DFT results

| Formula | Symmetry | Case | Theory | Remark | Result | measured |
|---|---|---|---|---|---|---|
| Zr2TiO6 | Immm, No. 71 | P = 3 GPa | rigid-ion Morse (force field) | - | lowest Γ-point phonon frequency excluding acoustic modes (imaginary reported as negative) 26.13 cm^-1 | - |
| calcite-type VBO3 | R-3c | - | DFT-PBEsol | - | lowest Γ-point phonon frequency excluding acoustic modes (imaginary reported as negative) 249.9 cm^-1 | - |
| Sn5Cu3Au3Sb | P3m1, No. 156 | - | MACE-MPA-0 (machine-learned potential) | - | bulk modulus B0 69 GPa | - |
| CaVAsO6 | Cm | - | DFT-r2SCAN | doubtful | mh* (harmonic average over directions) 6.406 m0 | - |
| Al4TeSe2S | P3m1, No. 156 | under biaxial strain of -1.5% in the (0001) plane | PBE+D3(BJ) | - | lowest Γ-point phonon frequency excluding acoustic modes (imaginary reported as negative) 21.35 cm^-1; mean electronic dielectric constant ε∞ 7.278; directionally averaged long-wavelength refractive index 2.698 | - |
| ilmenite-type SnZnO3 | - | - | B3LYP | - | calculated band gap 3.56 eV | band gap 3.7 eV (powder, optical absorption) |
| Mo3Nb | P2/m, No. 10 | - | DFT-PBEsol | - | volume 15.8 A^3/atom | - |
| Bi2Mg2Ca | P-3m1, No. 164 | fixed CaMg2Sb2 cell | WC | - | bulk modulus B0 49 GPa | unstrained Bi2Mg2Ca (P-3m1): bulk modulus 37 GPa (synchrotron XRD in a diamond anvil cell) |